Co$_{3}$RhSn$_{4}$ [P-62m] / r²SCAN / largest atomic moment: 1.25 μB / magnetisation: 0.00 T / size of the spin polarisation at Fermi level: 0.00 % / lead of parallel spins over the best other order: -31 meV per magnetic atom
MnSc$_{5}$Nb$_{6}$O$_{24}$ [P-1] / r²SCAN / largest atomic moment: 3.27 μB / magnetisation: 0.00 T / lead of parallel spins over the best other order: -1 meV per magnetic atom
Pb$_{7}$GdTh$_{8}$Cl$_{48}$ [P-3] / r²SCAN+rVV10 (remark: the magnetic order is undecided) / largest atomic moment: 6.69 μB / magnetisation: 0.04 T / size of the spin polarisation at Fermi level: 30 % / lead of parallel spins over the best other order: 3 meV per magnetic atom
Sc$_{3}$ZnC [Pm-3m] / r²SCAN / largest atomic moment: 0.15 μB / magnetisation: 0.11 T / size of the spin polarisation at Fermi level: 52 % / lead of parallel spins over the best other order: 12 meV per magnetic atom
uvarovite garnet Ca$_{3}$Cr$_{2}$Si$_{3}$O$_{12}$ / r²SCAN+U / largest atomic moment: 2.46 μB / magnetisation: 0.00 T / lead of parallel spins over the best other order: -1 meV per magnetic atom
Ag15Cd8MoSi8Te8Se24 [P1] / r²SCAN+rVV10 / largest atomic moment: 2.72 μB / magnetisation: 0.00 T / lead of parallel spins over the best other order: -2 meV per magnetic atom
PdTi$_{2}$AsTe$_{2}$ [R-3m] / r²SCAN (remark: the magnetic order is undecided) / largest atomic moment: 0.22 μB / magnetisation: 0.00 T / size of the spin polarisation at Fermi level: 0.00 % / lead of parallel spins over the best other order: -1 meV per magnetic atom
Ba$_{3}$Fe$_{2}$O$_{8}$ [C2/m] / r²SCAN+U / largest atomic moment: 2.35 μB / magnetisation: 0.00 T / lead of parallel spins over the best other order: -3 meV per magnetic atom
Fe2Co2GaTe [P-6] / r²SCAN / largest atomic moment: 2.88 μB / magnetisation: 1.08 T / size of the spin polarisation at Fermi level: 41 % / lead of parallel spins over the best other order: 32.8 meV per magnetic atom
LiSr$_{7}$Cu$_{24}$O$_{32}$ [Cmm2] / r²SCAN+U (remark: the magnetic order is undecided) / largest atomic moment: 0.62 μB / magnetisation: 0.00 T / size of the spin polarisation at Fermi level: 0.00 %
ZrCo$_{4}$Cd [F-43m] / r²SCAN / largest atomic moment: 1.75 μB / magnetisation: 0.83 T / size of the spin polarisation at Fermi level: 67 % / lead of parallel spins over the best other order: 44.7 meV per magnetic atom
Cu$_{7}$ZnTa$_{7}$TcN$_{16}$ [C2/m] / r²SCAN (remark: the magnetic order is undecided) / largest atomic moment: 1.66 μB / magnetisation: 0.09 T / lead of parallel spins over the best other order: -9 meV per magnetic atom
inverse spinel NiFe$_{2}$O$_{4}$ [Imma] / r²SCAN / largest atomic moment: 3.82 μB / magnetisation: 0.33 T / lead of parallel spins over the best other order: -299 meV per magnetic atom [experimental value: NiFe2O4 (inverse spinel, Fd-3m): ordered moment 4.73 μB (for Fe, octahedral B site, neutron diffraction); NiFe2O4 (spinel, Fd-3m): saturation magnetisation 0.34 T (293 K)]
Sr12Fe14O33 [I-4] / r²SCAN+U / largest atomic moment: 3.69 μB / magnetisation: 0.11 T / lead of parallel spins over the best other order: -241 meV per magnetic atom
NiRe2O8 [P-3m1] / r²SCAN+U+rVV10 (remark: the magnetic order is undecided) / largest atomic moment: 1.73 μB / magnetisation: 0.14 T / lead of parallel spins over the best other order: 0.0 meV per magnetic atom
Pr$_{3}$P$_{2}$ [R-3m] / r²SCAN+rVV10 (remark: 4f moments left out) / largest atomic moment: 0.24 μB / magnetisation: 0.00 T / size of the spin polarisation at Fermi level: 0.00 % / lead of parallel spins over the best other order: -12 meV per magnetic atom
Y$_{2}$Bi$_{12}$PtRuO$_{24}$ [P-1] / r²SCAN (remark: the magnetic order is undecided) / largest atomic moment: 1.06 μB / magnetisation: 0.03 T / lead of parallel spins over the best other order: 0.0 meV per magnetic atom
Cu3Pt3Ru4Ir2O24 [P2] / r²SCAN / largest atomic moment: 1.18 μB / magnetisation: 0.00 T / size of the spin polarisation at Fermi level: 0.00 % / lead of parallel spins over the best other order: -46 meV per magnetic atom
Ag8Ru8O27 [C222] / r²SCAN / largest atomic moment: 1.14 μB / magnetisation: 0.00 T / size of the spin polarisation at Fermi level: 0.00 % / lead of parallel spins over the best other order: -25 meV per magnetic atom
BaVO$_{3}$ [P1] / r²SCAN+U / largest atomic moment: 1.40 μB / magnetisation: 0.00 T / lead of parallel spins over the best other order: -5 meV per magnetic atom
MnCoNiGe [P42/mmc] / r²SCAN / largest atomic moment: 3.53 μB / magnetisation: 1.33 T / size of the spin polarisation at Fermi level: 35 % / lead of parallel spins over the best other order: 107 meV per magnetic atom [experimental value: MnCoNiGe (alloy, Fm-3m): saturation moment per atom 1.025 μB (5 K, magnetisation isotherm to 50 kOe)]
VSeS [Imma] / PBEsol / largest atomic moment: 0.20 μB / magnetisation: 0.04 T / size of the spin polarisation at Fermi level: 1 %
CuCrO$_{4}$ [P2$_{1}$/m] / r²SCAN+U+rVV10 / largest atomic moment: 0.70 μB / magnetisation: 0.00 T / lead of parallel spins over the best other order: -28 meV per magnetic atom
Y$_{3}$Ni$_{13}$Ru$_{2}$ [Cmmm] / r²SCAN / largest atomic moment: 0.91 μB / magnetisation: 0.35 T / size of the spin polarisation at Fermi level: 44 % / lead of parallel spins over the best other order: 20 meV per magnetic atom
Ba10Ru2O13 [Cmmm] / r²SCAN / largest atomic moment: 1.33 μB / magnetisation: 0.00 T / size of the spin polarisation at Fermi level: 0.00 % / lead of parallel spins over the best other order: -40.5 meV per magnetic atom
Sr$_{16}$PaRuTa$_{6}$O$_{24}$N$_{8}$ [P1] / r²SCAN (remark: the magnetic order is undecided) / largest atomic moment: 1.42 μB / magnetisation: 0.00 T / lead of parallel spins over the best other order: -1 meV per magnetic atom
MgNi$_{2}$ [P6$_{3}$/mmc] / r²SCAN (remark: the magnetic order is undecided) / largest atomic moment: 0.52 μB / magnetisation: 0.22 T / size of the spin polarisation at Fermi level: 57 % / lead of parallel spins over the best other order: 2 meV per magnetic atom
La$_{2}$Cu$_{9}$Ti$_{8}$Ru$_{4}$O$_{36}$ [Immm] / r²SCAN (remark: the magnetic order is undecided) / largest atomic moment: 1.03 μB / magnetisation: 0.13 T / size of the spin polarisation at Fermi level: 100 %
NiFe$_{2}$AsTe$_{2}$ [Cmcm] / r²SCAN / largest atomic moment: 2.89 μB / magnetisation: 0.00 T / size of the spin polarisation at Fermi level: 0.00 % / lead of parallel spins over the best other order: -91 meV per magnetic atom
MoGa$_{6}$Al$_{7}$Sb$_{6}$As$_{7}$P [R3] / r²SCAN+rVV10 (remark: the magnetic order is undecided) / largest atomic moment: 1.77 μB / magnetisation: 0.05 T / size of the spin polarisation at Fermi level: 100 % / lead of parallel spins over the best other order: 3.2 meV per magnetic atom
Fe17Pt2 [Fmmm] / r²SCAN / largest atomic moment: 3.02 μB / magnetisation: 2.30 T / size of the spin polarisation at Fermi level: 63 % / lead of parallel spins over the best other order: 40 meV per magnetic atom
Ni2PdPt6 [P-31m] / r²SCAN / largest atomic moment: 1.24 μB / magnetisation: 0.00 T / size of the spin polarisation at Fermi level: 0.00 % / lead of parallel spins over the best other order: -22 meV per magnetic atom